compound, space group, case, method, result, measured
NiSnF6, R-3, -, r²SCAN, unit-cell edge length a 5.076 angstrom; c lattice constant 13.84 angstrom, "a = 5.152, c = 13.763 Å (diffraction)"
Nb₄N₅, I4/m, "B-for-N substitution (4-fold site), sublattice concentration 1/20", r²SCAN, unit-cell edge length a 6.946 angstrom; c lattice constant 4.256 angstrom; mean distance between the dopant and its 4 nearest neighbours 2.113 angstrom; lattice volume change on a per-atom basis 1.371 %, -
antifluorite magnesium methanide, -, "Ag-for-Mg substitution, sublattice concentration 1/16", r²SCAN, unit-cell edge length a 5.432 angstrom; mean distance between the dopant and its 4 nearest neighbours 2.455 angstrom; lattice volume change on a per-atom basis 0.989 %, -
Ca4Bi2O, I4/mmm, "As substituting for Bi, 1 in 10", r²SCAN, unit-cell edge length a 4.708 angstrom; c lattice constant 16.51 angstrom; mean distance between the dopant and its 9 nearest neighbours 3.198 angstrom; lattice volume change on a per-atom basis -1.150 %, -